Calculated properties

yellow indium monochloride; RPBE (remark: it relaxed far from the starting structure); volume per atom: 46.0 Å³/atom; vs measured: volume 29.56 Å³/atom (diffraction)
Co3Al2Si3O12 (Ia-3d); revPBE+D3 (remark: D3 may have made this false); volume per atom: 9.4 Å³/atom; vs measured: volume 9.41 Å³/atom (diffraction)
B20 RuGe (#198); vdW-DF-cx; volume per atom: 14.2 Å³/atom
L21 Ru2VSi; DFT-PBE; volume per atom: 13.1 Å³/atom
Be (P63/mmc); SCAN; volume per atom: 7.9 Å³/atom; vs measured: volume 8.11 Å³/atom (diffraction)
tetragonal Sr3Cu2Sc2O5S2 (#139); PBE0; volume per atom: 15.4 Å³/atom; vs measured: volume 15.42 Å³/atom (diffraction)
alpha-vanadium hemicarbide; r2SCANh; volume per atom: 10.7 Å³/atom; vs measured: volume 10.99 Å³/atom (diffraction)
B2 YIr; PET-OMATPES (a learned potential that was trained on r2SCAN), at its own relaxed structure and not DFT's; volume per atom: 20.0 Å³/atom; vs measured: volume 19.65 Å³/atom (diffraction)